{"formula": "WSSe", "sg": "P-3m1, no. 164", "case": "atomically thin sheet, 4 ML", "xc": "PW91", "ionization potential [eV]": 5.08}
{"formula": "AlBN2", "sg": "Cm", "case": "(010) surface, 6.8 Å film", "xc": "GGA-PBE", "ionization potential [eV]": 4.59}
{"formula": "indium gallium zinc oxide (InGaZnO₄)", "sg": "R3m, no. 160", "case": "(11-20) surface, 5.0 Å thick", "xc": "revPBE+D3", "ionization potential [eV]": 5.60}
{"formula": "RbInBr4", "sg": "P21/c", "case": "(010) surface, 10.8 Å film", "xc": "r²SCAN", "ionization potential [eV]": 7.08}
{"formula": "GeBi2Te4", "sg": "R-3m", "case": "sheet, 1 layer", "xc": "SCAN", "ionization potential [eV]": 5.29}
{"formula": "zirconium titanate (ZrTiO₄)", "sg": "Pmn2₁, no. 31", "case": "(100) surface, 3.9 Å thick", "xc": "HSE", "ionization potential [eV]": 8.66}
{"formula": "SnGeSeTe", "sg": "Pm, no. 6", "case": "atomically thin sheet, 1-layer-thick film", "xc": "LDA", "remark": "doubtful", "ionization potential [eV]": 4.40}
{"formula": "Ge₂BiSb₃Te₈", "sg": "Cm, no. 8", "case": "atomically thin sheet, 1-layer-thick film", "xc": "rev-vdW-DF2", "remark": "doubtful", "ionization potential [eV]": 4.80}
{"formula": "cadmoselite (cadmium(II) selenide)", "case": "(11-20) surface, 6.4 Å thick", "experiment": "CdSe (P63mc): ionisation energy 6.6 eV (photoemission threshold)", "xc": "GGA-PBEsol", "ionization potential [eV]": 5.85}
{"formula": "(11-20) Ga₂PAs surface", "sg": "P3m1, no. 156", "case": "7.9 Å thick", "xc": "GGA-PBEsol", "ionization potential [eV]": 5.37}
{"formula": "beta-gallium monosulfide", "case": "atomically thin sheet, 4 ML", "experiment": "GaS (P63/mmc): ionisation energy 6.5 eV", "xc": "PBE+D3(BJ)", "ionization potential [eV]": 5.77}
{"formula": "titanous chloride (TiCl₃)", "case": "atomically thin sheet", "xc": "AM05", "ionization potential [eV]": 5.10}
{"formula": "rock-salt CaSe", "sg": "Fm-3m", "case": "(001) surface, 11.9 Å film", "xc": "BLYP", "ionization potential [eV]": 4.60}
{"formula": "aluminium nitride (AlN)", "case": "(110)-oriented film, thickness: approx. 11 Å", "xc": "PW91", "ionization potential [eV]": 5.63}
{"formula": "MgCdTe2", "sg": "P3m1", "case": "(11-20) surface, 9.3 Å film", "xc": "GGA-PBE", "ionization potential [eV]": 5.66}
{"formula": "(110) zincblende SiGe surface", "case": "21.5 Å layer with hydrogen surface passivation", "xc": "HSE06@PBE", "ionization potential [eV]": 4.79}